DFT results

Crystal  Space group  Theory  Formation enthalpy [eV/atom]  experimental value
tetragonal In7AlO12  I41/acd, no. 142  r2SCAN meta-GGA  -2.00  -
Ta2BS2  P-3m1  optB86b-vdW  -0.99  -
cubic HfTa3C4  Pm-3m, no. 221  r2SCAN meta-GGA  -0.80  -
orthorhombic GeSi2N2  Cmc21, no. 36  r2SCAN meta-GGA  -0.71  -
monoclinic V3SbO10  Pc, no. 7  r2SCAN+rVV10  -2.23  -
cubic Ti6PbTe  Pm-3, no. 200  r2SCAN+rVV10  -0.28  -
monoclinic PtAuInBi  P21/m, no. 11  r2SCAN meta-GGA  -0.19  -
hexagonal Ti3BeC3  P63/mmc, no. 194  DFT (PBEsol)  -0.60  -
orthorhombic Pt4HgZn3  Pmmm, no. 47  r2SCAN meta-GGA  -0.46  -
monoclinic Cd2Ni3O8  C2/m, no. 12  r2SCAN+U  -0.95  -
LaCuSnTe  P4/nmm  DFT (PBEsol)  -0.68  -
tetragonal LiTa4C4  I4/m, no. 87  DFT (PBEsol)  -0.54  -
rhombohedral Pb25Mg7Se8S24  R3m, no. 160  r2SCAN+rVV10  -0.84  -
SnSb  R-3m  r2SCAN meta-GGA  0.06  -
hexagonal MgZnGa  P63mc, no. 186  r2SCAN meta-GGA  -0.12  -
rhombohedral Na3Ni2Al3Si14  R-3m, no. 166  HSE06 hybrid DFT  -0.06  -
orthorhombic As2SeS2  Pnma, no. 62  r2SCAN+rVV10  -0.14  -
tetragonal Sr2SiB2O7  P-421m, no. 113  r2SCAN meta-GGA  -3.01  -
wurtzite ZnS  P63mc, no. 186  r2SCAN meta-GGA  -0.98  ZnS (sphalerite, F-43m): formation enthalpy -206 kJ/mol (298 K)
orthorhombic NiZn2  Pnma, no. 62  r2SCAN meta-GGA  -0.19  -
full-Heusler Fe2TiSn  -  r2SCAN+rVV10  -0.12  -
cubic PtAs2  Pa-3, no. 205  r2SCAN meta-GGA  -0.59  formation enthalpy -175.7 kJ/mol (powder, 298 K, torsion effusion decomposition pressures)
Cd4SnGe2SiAs8  P2  r2SCAN+rVV10  -0.15  -
rhombohedral CaTh3C6  R3c, no. 161  r2SCAN meta-GGA  -0.27  -